| Crystal | Symmetry | Case | experiment | Functional | Remark | Result |
|---|---|---|---|---|---|---|
| USi (uranium monosilicide) | Pnma | (0 1 0) face, 7.0 Å film | - | DFT-r2SCAN | doubtful: it includes the strain energy of another functional's geometry | surface energy γ 1.13 J/m^2 |
| AgInGa2 | P4/mmm | - | - | DFT-r2SCAN | - | a 3.077 angstrom; unit-cell parameter c 8.277 angstrom |
| Y2AgZn3Ga4 | P-4m2 | - | - | DFT-r2SCAN | - | a 4.125 angstrom; unit-cell parameter c 10.77 angstrom |
| Fr2Tl3I5 | C2/m | - | - | PET-MAD-S 1.6 (machine-learned potential) | - | shear modulus (VRH average) 4.23 GPa; Young's modulus (Voigt–Reuss–Hill average) 11.21 GPa; isotropic Poisson ratio (VRH) 0.324; speed of sound (longitudinal, polycrystalline) 1.710 km s⁻¹; polycrystalline shear wave velocity 0.872 km s⁻¹; Debye temperature from elastic constants 78.68 K |
| Y4PtAl3 | Pmm2 | neutral platinum vacancy, 32-atom cell, from the pure elements | - | SevenNet-0 (machine-learned potential) | - | formation energy 3.05 eV |
| Y2ScAlO6 | R-3 | substitutional lead on the scandium site, 1 in 4 | - | PBEsol+U | - | net spin magnetisation per cell 1 μ_B; largest atomic spin magnetic moment 0.244 μ_B |
| RhPdZnGa | - | (110) film, about 8 Å thick | - | rev-vdW-DF2 | - | work function Φ 5.08 eV |
| BaGd2PdO5 | P4/mbm | (101) surface, 6.5 Å film | - | DFT-HSE06 | - | calculated VBM–CBM gap 2.33 eV |
| Ta3NbV6Si6 | Amm2 | substitutional titanium on the tantalum site (next to 5 Si, 2 Ta and 8 V), 1 in 6 | - | DFT-HSE06 | - | near-Fermi-level density of states (DOS, window half-width ≈ 0.4 eV) 0.422 states/eV per atom |
| ε-indium(II) selenide | - | substitutional sodium on the selenium site (site 2 of 2), 1 in 16 | undoped InSe (P-6m2): band gap 1.31 eV (4 K, near-band-edge photoluminescence peak) | optB86b-vdW | doubtful: the moment doesn't fit the electron count, so bands are partly filled on this k-mesh | calculated largest gap near E_F 0.341 eV; calculated ε(lowest unoccupied) − ε(highest occupied) 0.000 eV |
| Pd3Au4AgSn8 | P-3m1 | substitutional zinc on the tin site (site 4 of 4), 1 in 24 | - | r2SCAN+SOC | - | near-Fermi-level density of states (DOS, window half-width ≈ 0.4 eV) 0.362 states/eV per atom |
| Pt2GeSi | Pmc21 | neutral Pt vacancy (site 3 of 4), 32-atom cell, from the pure elements | - | PET-OMAD-S (machine-learned potential) | - | formation energy 1.80 eV |
| (0 1 0)-oriented Cu2HgGeS3Te surface | Cm | 7.9 Å film | - | rev-vdW-DF2 | doubtful: it includes the strain energy of another functional's geometry | surface energy γ 0.45 J/m^2 |
| RbK2LaBr6 | R3 | neutral potassium interstitial, 40-atom cell | - | DFT-r2SCAN | - | greatest distance moved by any host atom 0.653 angstrom |
| TaMoN | Cm | - | - | DFT-PBEsol | - | a 5.098 angstrom; lattice constant b 2.935 angstrom; unit-cell parameter c 5.281 angstrom |
| Ba2LaTaO6 | R-3 | substitutional strontium on the lanthanum site, 1 in 4 | - | DFT-HSE06 | doubtful: it includes the strain energy of another functional's geometry | substitutional energy 4.77 eV |